Computed values

When GeO₂ (germanium dioxide) (No. 155) is calculated with DFT-PBE, the lowest q = 0 optical phonon frequency ν_opt (minus sign if imaginary) is -72.22 cm-1, the ⟨ε_∞⟩ is 2.475, the polarization-averaged long-wavelength refractive index is 1.573 and the n_e − n_o is 0.044. Measurements on GeO2 (P42/mnm) find an electronic permittivity of 4.1 (in the basal plane). Measurements on GeO2 (amorphous) find a refractive index of 1.607 (at 589 nm). Measurements on GeO2 (hexagonal, P3121) find a size of the birefringence of 0.04.
When Fe₂Pt₃Ni₃ (No. 65) is calculated with EAM (force field), the lowest q = 0 optical phonon frequency ν_opt (minus sign if imaginary) is 69.92 cm-1.
When Rb2Pd3Se4 (Fddd) (+0.5% uniaxial strain along [010]) is calculated with DFT-r2SCAN, the volume per atom is 27.5 A^3/atom.
We ran DFT-HSE06 on B₅AlSb₆ (No. 156) and found that its theoretical band gap is 0.00 eV.
We ran DFT-PBEsol on Si4C3Ge (Amm2) (+0.8% uniaxial strain along [010]) and found that its electronic DOS in a window of about ±0.2 eV centered on the Fermi energy is 0.110 states/eV per atom, its strain energy E_s is 0.445 meV/atom and its uniaxial stress (+ tensile, − compressive) is 1.617 GPa.
When TiSi₂O₆ (No. 21) (-2% uniaxial strain parallel to [100]) is calculated with DFT-PBEsol, the cell parameter a is 5.051 Å, the lattice constant b is 9.458 Å, the c lattice constant is 5.883 Å, the mass per unit volume is 2.364 g/cm³, the mean nearest-neighbor separation is 1.640 Å and the shortest center-to-vertex distance in the Si coordination polyhedron is 1.614 Å.
When CsCl-type GdZn (at 4 GPa) is calculated with DFT-PBE, the total magnetic moment per atom is 3.73 Bohr magnetons per atom. Measurements on GdZn (CsCl type, Pm-3m) at ambient pressure find a saturation moment per atom of 3.35 μB.
When a nanosheet of ScTeCl (uniaxial Δa/a_0 = -2%, with a the shortest lattice vector) is calculated with DFT (LDA), the theoretical lowest direct bandgap is 2.077 eV.
We ran PBE+D3(BJ) on AlBNAs (No. 187) (+2% uniaxial strain parallel to [11-20]) and found that its c lattice constant is 6.471 Å, its mass per unit volume is 3.494 g/cm³, its mean nearest-neighbor separation is 1.884 Å, its shortest center-to-vertex distance in the B coordination polyhedron is 1.884 Å, its distance from B to its farthest first-shell neighbor is 1.897 Å and its mean transverse normal strain is -0.448 %.
When HfO₂ (hafnium oxide) (No. 137) is calculated with mBJ, the theoretical band gap is 6.46 eV. In experiments on HfO2 (phase not stated), the band gap is 6.0 eV (gate dielectric).
We ran WC on ordered InCl₀.₅Br₀.₅ (No. 166) (remark: doubtful) and found that its reciprocal of the direction-averaged inverse hole effective mass is 0.242 m0.
When MgF2 (Imma) (started as Imma) is calculated with DFT-PBE, the energy per atom referenced to the Pa-3 structure is 27.69 meV/atom.
We ran PBE+D3(BJ) on GaVS2Se2 (Pm) and found that its formation energy per atom is -0.55 eV per atom.
We ran PBE+D3(BJ) on Sb₂STe₂ (No. 160) (+1% isotropic strain within the (0001) plane) (remark: without LO-TO splitting) and found that its maximum zone-center phonon frequency (no LO-TO splitting) is 205 cm-1.
We ran DFT (LDA) on Zn5SSe3Te (Imm2) and found that its average electron effective mass is 0.09 m0.
We ran DFT-PBEsol on ordered Sn₀.₅Ge₀.₅O₂ (No. 13) and found that its volume per atom is 10.5 A^3/atom.
We ran DFT-PBE on a nanosheet of InSe (indium monoselenide) and found that its average two-dimensional elastic modulus E_2D is 46.21 N/m.
We ran DFT-PBEsol on SiC (silicon carbide) (No. 187) and found that its electronic DOS in a window of about ±0.2 eV centered on the Fermi energy is 0.284 states/eV per atom, its Fermi-surface average of v_F is 10.82 10⁵ m/s and its energy per atom referenced to the R3m structure is 1235 meV/atom.
We ran DFT-PBEsol on ordered Zr₀.₅Ti₀.₅Si (No. 10) (same cell size and shape as ZrTiGe₂) and found that its theoretical band gap is 0.00 eV.
When SiO₂ (silica) (No. 180) (+1.2% isotropic strain within the (10-10) plane) is calculated with GLLB-SC, the theoretical lowest direct bandgap is 9.851 eV. As measured, unstrained SiO2 (P42/mnm) has an optical gap of 8.75 eV (single crystal, 290 K, optical absorption threshold).
We ran DFT-PBEsol on Mn3InC (Pm-3m) (no spin) and found that its electronic DOS in a window of about ±0.4 eV centered on the Fermi energy is 1.632 states/eV per atom and its ΔE vs. FM start is 171.4 meV per Mn atom.
We ran DFT-r2SCAN on Ag3Cu3Sn2 (Pmm2) and found that its electronic DOS in a window of about ±0.2 eV centered on the Fermi energy is 0.259 states/eV per atom.
When Bi₂S₃ (bismuth sulfide) (No. 166) is calculated with PBE+D3, the volume per atom is 26.1 A^3/atom. Experimentally, Bi2S3 (Pnma) has a volume of 24.91 Å³/atom (diffraction).
We ran DFT-PBE on CoCu₃SnP₁₀ (No. 160) and found that its total magnetic moment per atom is 0.07 Bohr magnetons per atom.
We ran DFT-PBEsol on zinc-blende ZnS (under +0.75% shear between [001] and [110]) and found that its static dielectric constant κ is 9.0. Experiment gives unstrained ZnS (F-43m) a static permittivity of 8.9 (300 K, oscillator fit to infrared reflectivity).
When CePd₂Si₂ (No. 139) (-1.6% isotropic strain within the (001) plane) is calculated with PW91, the DOS at the Fermi level is 1.216 states/eV per atom.
We ran DFT-PBE on SrPbZr₂O₆ (No. 121) (-3% isotropic strain within the (001) plane) and found that its theoretical band gap is 3.41 eV.
We ran DFT-PBE on antifluorite potassium hexabromoplatinate(IV) and found that its cell parameter a is 10.57 Å, its mass per unit volume is 4.235 g/cm³ and its mean nearest-neighbor separation is 2.776 Å. Experiment gives it a = 10.38 Å (K2PtCl6 type (J1_1)) and a density of 4.66 g/cm³.
We ran TPSS on Ti3MoS8 (P-6m2) (remark: doubtful: it includes the strain energy of another functional's geometry) and found that its formation energy per atom is -1.08 eV per atom.
We ran DFT-PBE on CdInAlO4 (R3m) (at 4.5 GPa) and found that its relative volume variation is -2.862 %.
We ran PBE0@PBE on cristobalite-type aluminum phosphate (No. 82) and found that its theoretical lowest direct bandgap is 8.239 eV.
We ran DFT-r2SCAN on Cu₂NiAg (No. 216) (at 10 GPa) and found that its electronic DOS in a window of about ±0.2 eV centered on the Fermi energy is 0.401 states/eV per atom and its Fermi-surface average of v_F is 6.366 10⁵ m/s.